DFT results

Compound & Space group & measured & Theory & Volume [Å³/atom] \\
\hline
monoclinic AlGaIn2O6 & Cm & - & MACE-MPA-0+D3(BJ) (machine-learned potential) & 12.3 \\
MgZn4S4Se & R3m & - & DFT (PBEsol) & 20.5 \\
orthorhombic Cd2Hg2S5Zn & Imm2 & - & DFT (PBEsol) & 23.9 \\
monoclinic NiPt3Si4 & Pm & - & PET-OMat-S (machine-learned potential) & 14.5 \\
cubic ordered AgBr0.75Cl0.25 & Pm-3m & - & DFT-LDA & 21.6 \\
HfSnS4 & Imma & - & r2SCAN meta-GGA & 23.5 \\
rock-salt zinc oxide & Fm-3m & ZnO (P63mc): volume = 11.90 Å³/atom (298 K, diffraction) & DFT (PBE) & 10.1 \\
orthorhombic GeTe4Zr & Cmc2_1 & volume = 29.04 Å³/atom (150 K, diffraction) & r2SCAN meta-GGA & 31.4 \\
PdAu7 & Fm-3m & - & SevenNet-l3i5 (machine-learned potential) & 17.8 \\
MgZnF4 & Cmmm & - & DFT (PBE) & 11.8 \\
hexagonal Au3CoTh2 & P-6m2 & - & PET-OMat-S (machine-learned potential) & 22.1 \\
monoclinic AsGa4PSb2 & Cm & - & PET-OMat-S (machine-learned potential) & 25.9 \\
tetragonal HfN4Si2 & I-42d & - & DFT (PBEsol) & 10.3 \\
orthorhombic InTl & Imma & - & DFT (PBE) & 28.9 \\
rhombohedral ordered In0.2Ga0.8Sb & R3m & - & PET-OMAD-S+D3(BJ) (machine-learned potential) & 28.6 \\
SiGe3N4O2 & P1 & - & DFT (PBE) & 13.7 \\
triclinic Ga2InO6Sc & P1 & - & SevenNet-0 (machine-learned potential) & 12.5 \\
rock-salt tin selenide & - & volume = 27.27 Å³/atom (diffraction) & r2SCAN meta-GGA & 27.1 \\
Ag & Fm-3m & volume = 16.87 Å³/atom (diffraction) & EAM (force field) & 17.1 \\
orthorhombic ordered Si0.5Sn0.5 & Pmma & - & SevenNet-l3i5+D3(BJ) (machine-learned potential) & 26.5 \\
monoclinic Nb6C5 & C2/m & volume = 12.00 Å³/atom (diffraction) & SevenNet-0 (machine-learned potential) & 12.4 \\
Al & Fm-3m & volume = 16.41 Å³/atom (diffraction) & DFT-LDA & 15.8 \\
monoclinic CaInPd2Sr & Cc & - & DFT-LDA & 22.7 \\
tetragonal CoFe2Ni & I-4m2 & - & DFT (PBEsol) & 10.8 \\